DFT results

Cu2CdGeTe4 [I-42m], on the lattice of Cu2CdSnTe4 / HSE06 / theoretical Eg^dir: 0.493 eV
RbBa2SbO [#123], keeping the KBa2SbO lattice / ωB97X / theoretical Eg^dir: 4.726 eV
Sc2SSeH2 [#164] / GW (G₀W₀@HSE06) / theoretical Eg^dir: 2.346 eV
NaCl-type strontium oxide / TASK / theoretical Eg^dir: 5.070 eV [experimental value: smallest direct gap = 5.79 eV (NaCl structure, 2 K, at X)]
ordered Mg0.75Zn0.25O [#221] / HSE12 / theoretical Eg^dir: 5.829 eV
Mg5ZnO6 [#155], (0001) biaxial strain, ε = +1% / HSE06 / theoretical Eg^dir: 4.332 eV
Ba3OS2 [#164] / HSE06 / theoretical Eg^dir: 3.226 eV
ordered AlP0.4As0.6 [#44], keeping the Ga5P2As3 lattice / r2SCAN0 / theoretical Eg^dir: 3.098 eV
NaAgHgGeSSe3 [#1], (010) biaxial strain, ε = -1% / HSE06 / theoretical Eg^dir: 1.288 eV / strain energy: 0.665 meV/atom / half-trace of the in-plane stress tensor (compression negative): -0.381 GPa
InGa3N4 [R3m], +2.25% shear strain between [1-100] and [11-20] / WC / theoretical Eg^dir: 0.629 eV [experimental value: In0.25Ga0.75N (alloy, wurtzite, P63mc): band gap = 2.71 eV (film, spectroscopic ellipsometry)]
AsSeCl [#156], (0001) plane strained biaxially by +3%, remaining dimensions unchanged / HSE06+D3 / theoretical Eg^dir: 1.808 eV / strain energy: 14.21 meV/atom / half-trace of the in-plane stress tensor (compression negative): 2.976 GPa
TeSe3O12 [#3], shear strain of +3% between the [001] and [010] directions / r2SCAN+D4+SOC / theoretical Eg^dir: 1.637 eV
orthorhombic perovskite bismuth indate [#33], (010) plane strained biaxially by +1.5%, remaining dimensions unchanged / HSE06 / theoretical Eg^dir: 4.321 eV
BaSrIn4S4Se4 [#21], at 4 GPa / HSE12 / theoretical Eg^dir: 3.461 eV
CsLuSe2 [#164] / HSE06 / theoretical Eg^dir: 2.858 eV
ordered Ga0.5Al0.5N [#115] / QSGW (remark: doubtful: the differences between the cells may be largely numerical noise or rounding) / theoretical Eg^dir: 5.037 eV